DFT results

[PET-OMat-S (machine-learned potential)] Ga2AlPAs2 [P3m1]: mean atomic volume = 23 Å³ per atom
[PBEsol+D3] MgCd5Se4Te2 [P3m1]: mean atomic volume = 29 Å³ per atom
[GGA-PBEsol] Tl2HSeBr [P21/m]: mean atomic volume = 26 Å³ per atom
[optPBE-vdW] Ti2TaGe2Si4 [C222]: mean atomic volume = 15 Å³ per atom
[HISS] Tl2H2I3Br [Fmm2], +1% biaxial strain in the (001) plane: mean atomic volume = 34 Å³ per atom
[r²SCAN] lanthanum yttrium oxide [C2/m]: mean atomic volume = 15 Å³ per atom
[r2SCAN+rVV10] LaCu2InO4 [P-3m1], +3% biaxial strain in the (0001) plane: mean atomic volume = 16 Å³ per atom
[LDA] L21 TiNi2Ga: mean atomic volume = 12 Å³ per atom [experiment: volume 12.71 Å³/atom (diffraction)]
[HSE] TiAuZn [P4mm]: mean atomic volume = 16 Å³ per atom
[PET-OMat-S (machine-learned potential)] Co4Ga3Ge [P4/mmm], -0.5% uniaxial strain along [110]: mean atomic volume = 12 Å³ per atom
[r2SCAN+SOC] Ba2In3Sn [Cm]: mean atomic volume = 33 Å³ per atom
[LDA] SbInTe3 [P21/m]: mean atomic volume = 31 Å³ per atom
[r²SCAN] Ba2Ag2S2Se [C2/m], -1.5% biaxial strain in the (001) plane: mean atomic volume = 28 Å³ per atom
[LDA] MgAuCu2 [I4/mmm]: mean atomic volume = 14 Å³ per atom
[vdW-DF-C09] MgRh2Zn [Fm-3m]: mean atomic volume = 14 Å³ per atom
[r2SCAN+D3(BJ)-ATM+SOC] AgAuCl4 [C2/c], -2% biaxial strain in the (001) plane: mean atomic volume = 24 Å³ per atom [experiment: unstrained AgAuCl4 (C2/c): volume 24.88 Å³/atom (diffraction)]